DFT results

Crystal, Symmetry, measured, Functional, Remark, V/N [Å^3/atom]
TiPd2, I4/mmm, -, PBEsol, -, 14.9
InPd2Sr, "Pmmn, #59", -, PET-OMat-S (machine-learned potential), -, 24.6
Ti3Te, "Pm-3m, #221", -, r2SCAN+SOC, -, 17.6
SrCaGe, P4/nmm, SrCaGe (Pnma): volume = 30.77 Å³/atom (diffraction), SevenNet-l3i5 (machine-learned potential), -, 32.2
ZrAl4SiO10, "Amm2, #38", -, r2SCAN, -, 10.2
CsF2, "I4/mmm, #139", -, SevenNet-l3i5 (machine-learned potential), doubtful: it relaxed to a cell whose proportions differ from the given one's by over 8%, 23.1
CoSc2SiGe, "C2/m, #12", -, PBEsol, -, 16.0
ordered K0.5Rb0.5SeO4F, "P1, #1", -, SevenNet-l3i5 (machine-learned potential), -, 17.8